| crystal | space group | system | functional | remark | result | experiment |
|---|---|---|---|---|---|---|
| AgAlSiSe4 | No. 82 | +1% [001] uniaxial strain | HISS | - | calculated energy gap 3.4 eV | - |
| SrBi2Sc2O7 | R32 | - | DD-r²SCANH | - | calculated smallest direct gap 6.116 eV | - |
| Sn5SSeTe3 | Cm | on the lattice of Ge5SSeTe3 | PBEsol | - | average nearest-neighbor distance ⟨dNN⟩ 2.847 Å; mean first-shell distance ⟨R⟩ for the Sn site 2.891 Å | - |
| tI16-B2CO | - | 5 GPa | SevenNet-l3i5 (machine-learned potential) | - | atomic volume 6 Å³/atom | - |
| Ba3TaNbO8 | No. 160 | - | r²SCAN+D3(BJ)-ATM | - | highest Γ-point phonon frequency of the simulation cell 882.0 cm⁻¹ | - |
| ZrTiGe2O8 | No. 71 | - | LDA+U | - | calculated energy gap 1.3 eV | - |
| SrNi2Si | No. 59 | - | HSE06 | - | formation enthalpy -0.5 eV per atom | - |
| Sc3In2GaN6 | No. 156 | [1-100], [0001] shear strain component = +2.25% | evGW@r²SCAN | - | calculated energy gap 2.3 eV | - |
| TlSnBr3 | No. 148 | - | LDA | doubtful: it relaxed to a cell whose proportions differ from the given one's by over 8% | C11 16.87 GPa; C12 14.02 GPa; C13 10.85 GPa; C33 6.92 GPa; C44 4.56 GPa | - |
| AgCuHgGeSe4 | I-4 | -1% biaxial strain in the (100) plane | HSE06 | - | calculated smallest direct gap 0.391 eV | - |
| Rh3ZnGa2 | No. 123 | - | r²SCAN+SOC | - | atomic volume 13 Å³/atom | - |
| RbMnSe2 | No. 119 | - | r²SCAN | - | DOS within ~0.2 eV of EF 0.429 states/eV per atom; mean magnitude of the group velocity on the Fermi surface 3.297 10⁵ m/s; spin polarization near EF 100 %; largest single-site spin moment (m_max) 4.075 μB | - |
| AuInSn | Pmn21 | - | LDA | - | DOS within ~0.4 eV of EF 0.394 states/eV per atom | - |
| ZrRuPdGa | I-4m2 | - | PBEsol+DMFT | - | long-time d-shell moment in the paramagnet (maximum over sites) 0.060 μB; max. instantaneous d moment 1.460 μB; m*/m_band 1.059 | - |
| CoCu8 | I4/mmm | - | PBEsol+DMFT | - | long-time d-shell moment in the paramagnet (maximum over sites) 1.247 μB; max. instantaneous d moment 1.677 μB; m*/m_band 3.093 | - |
| In4GaAl3P8 | No. 119 | - | HSE06 | doubtful: it includes the strain energy of another functional's geometry | formation enthalpy -0.5 eV per atom | - |
| wurtzite ZnSe | P63mc | -1% biaxial strain in the (11-20) plane | evGW0@r²SCAN | - | calculated energy gap 2.9 eV | unstrained ZnSe (wurtzite, P63mc): band gap 2.8 eV |
| Pb2SbAsO4I2 | No. 38 | - | r²SCAN | - | atomic volume 22 Å³/atom | - |
| Cs2LaBiTe4 | No. 10 | - | r²SCAN+D4 | - | atomic volume 42 Å³/atom | - |
| BiInO3 | No. 8 | - | rev-vdW-DF2 | - | atomic volume 16 Å³/atom | BiInO3 (Pna21): volume 13.99 Å³/atom (diffraction) |
| Al2Si2O7 | No. 12 | - | PBEsol | - | formation enthalpy -2.9 eV per atom | Al2Si2O7 (metakaolinite): formation enthalpy -3341 kJ/mol, or -3.1481 eV/atom (298 K) |
| Sr3Lu2Ag2O5Se2 | I4/mmm | - | r²SCAN | - | formation enthalpy -2.6 eV per atom | - |
| Sb2O2Te | No. 139 | - | r²SCAN+D3(BJ)-ATM | - | DOS within ~0.2 eV of EF 0.078 states/eV per atom | - |
| SnGe5C2 | Cmm2 | at 2 GPa | HSE12s | - | atomic volume 18 Å³/atom | - |